Simulation summary

Q: What does GGA-PBEsol give for monoclinic HfO2?
A: The calculated band gap is 3.96 eV.
Measurements on HfO2 (P21/c) find a band gap of 5.8 eV (monoclinic).

Q: What does HSE06 give for BaMg2P2 (space group P-3m1, no. 164)?
A: The calculated band gap is 1.78 eV.

Task: estimate the HSE06@PBE result for In2Al3P2As3 (space group Cm, no. 8).
Answer: calculated band gap 1.79 eV

Q: What does PBE+D3(BJ) give for LiAlSn2As4 (space group I-4) (at 3 GPa)?
A: The calculated band gap is 0.86 eV.

Task: estimate the LDA result for B1 LuN (-0.8% biaxial strain in the (001) plane).
Answer: calculated band gap 0.00 eV
In experiments on unstrained LuN (rock-salt, Fm-3m), the band gap is 1.55 eV.

Q: What does HSE03 give for In2AlGaAs3Sb (space group Pmm2, no. 25)?
A: The calculated band gap is 0.79 eV.

Task: estimate the GGA-PBE result for Fe2Co3Ag3 (space group Pmmm).
Answer: calculated band gap 0.00 eV

Q: What does GGA-PBEsol give for Fe2CoPd2 (space group I4mm, no. 107) (on the lattice of Fe2CoNi2)?
A: The calculated band gap is 0.00 eV.

Q: What does GGA-PBEsol give for GeSiCSn (space group Pmm2, no. 25) (at 16 GPa)?
A: The calculated band gap is 0.00 eV.

Task: estimate the mBJ result for HfVO4 (space group Cm, no. 8).
Answer: calculated band gap 2.04 eV

Q: What does GGA-PBEsol give for WNb2Mo3Co7 (space group R3m) (-0.75% biaxial strain in the (11-20) plane)?
A: The calculated band gap is 0.00 eV.

Q: What does PBEsol+D3(BJ) give for a sheet of CdZnI4?
A: The calculated band gap is 2.25 eV.

Task: estimate the HSE06@PBE result for rock-salt AgCl (space group Fm-3m).
Answer: calculated band gap 2.34 eV
As measured, it has a band gap of 3.0 eV.

Q: What does GGA-PBE give for VWO5 (space group Pmm2, no. 25)?
A: The calculated band gap is 0.00 eV.

Q: What does GW (G₀W₀@PBE) give for Ca2NH (space group P-3m1, no. 164) (on the lattice of Ca2NF)?
A: The calculated band gap is 2.58 eV.

Q: What does GGA-PBE give for GaInAsSb (space group Pmm2, no. 25) (+2% uniaxial strain along [010], other dimensions held)?
A: The calculated band gap is 0.00 eV.

Task: estimate the HSE06@PBE result for SnGe2Te3 (space group Cm, no. 8).
Answer: calculated band gap 0.52 eV

Q: What does PW91 give for Zn2SeTe (space group P-4m2, no. 115)?
A: The calculated band gap is 0.83 eV.
In experiments on ZnSe0.5Te0.5 (alloy, F-43m), the band gap is 2.12 eV.

Q: What does HSE06 give for a sheet of MnBi2S2Te2?
A: The calculated band gap is 1.09 eV.

Q: What does r²SCAN give for CoPdSi2 (space group P21, no. 4) (+1.2% uniaxial strain along [100])?
A: The calculated band gap is 0.00 eV.

Task: estimate the HSE06 result for O3-NaCoO2 (space group R-3m, no. 166) (+3% uniaxial strain along [1-100]).
Answer: calculated band gap 3.88 eV

Task: estimate the r²SCAN result for Zr2Si3C3Sn2 (space group P3m1) (at 2 GPa).
Answer: calculated band gap 0.00 eV

Q: What does WC give for HfMoSe5 (space group I4mm) (at 1 GPa)?
A: The calculated band gap is 0.00 eV.

Q: What does HSE06 give for Cd5MgS3Se3 (space group P3m1, no. 156)?
A: The calculated band gap is 1.79 eV.